First-principles data

Ca3Ag3P2Bi (space group P-6) was studied in DFT (PBE), where its density equals 5.887 g/cm³, its mean distance to the nearest neighbour equals 2.838 Å, its lattice constant a equals 7.317 Å, its lattice constant c equals 4.349 Å and its mean distance from the Bi site to its 9 nearest neighbours equals 3.108 Å.

Hf₃Si₃N₈ (space group #44) was studied in DFT (PBE), where its electron effective mass equals 0.47 m_e.

Within DFT (LDA), TaIrCoNi (space group Pmmm) is found to have a density of states within about 0.2 eV of the Fermi level of 0.787 states/eV per atom, a mean Fermi velocity of 2.535 10⁵ m/s, a spin polarisation near the Fermi level of -20.83 % and a largest spin moment on one atom of 0.297 μB.

MnTe (space group Fm-3m) was studied in DFT (PBE), where its magnetic moment equals 2.25 μB/atom.

Within DFT (PBE), Si7C3 (space group R3m) (-1.5% biaxial strain in the (0001) plane) is found to have a density of states within about 0.2 eV of the Fermi level of 0.236 states/eV per atom and a mean in-plane stress, positive in tension of -2.782 GPa.

Within DFT (r2SCAN), Hg4TeSe3 (space group P-43m) is found to have a longitudinal speed of sound in a polycrystal of 2.881 km/s, a transverse speed of sound in a polycrystal of 1.300 km/s and an elastic Debye temperature of 138.6 K.

Ga₃Sc₂InN₆ (space group #156) was studied in DFT (PBE), where its calculated smallest direct gap equals 0.963 eV.

Measurements on unstrained CaSiO3 (cubic perovskite, Pm-3m) find a bulk modulus of 236 GPa (300 K, isothermal, third-order Birch-Murnaghan fit, P-V equation of state). CaSiO3 (space group Pm-3m) (on the lattice of PbSiO3) was studied in MACE-MPA-0 (machine-learned potential), where its bulk modulus equals 102 GPa.

matlockite-type BaFI (space group #129) (ε_[100] = +0.8%, uniaxial) was studied in mBJ, where its calculated smallest direct gap equals 4.905 eV.

Within SevenNet-0 (machine-learned potential), SrRu2As2 (space group I4/mmm) (-3% uniaxial strain along [100], other dimensions held) is found to have an energy relative to the unstrained cell of 7.716 meV/atom and a uniaxial stress, positive in tension of -4.077 GPa.

In experiments on unstrained LaAlO3 (rhombohedral perovskite, R-3c), the band gap is 5.5 eV (single crystal, 300 K, VUV optical absorption). cubic LaAlO₃ ((001) plane strained biaxially by -1.5%) was studied in GW (G0W0 from PBE), where its calculated smallest direct gap equals 4.758 eV.

Ba₂ZrPbO₆ (space group #225) was studied in DFT (PBEsol), where its lattice constant a equals 8.442 Å, its density equals 7.387 g/cm³ and its mean distance to the nearest neighbour equals 2.260 Å.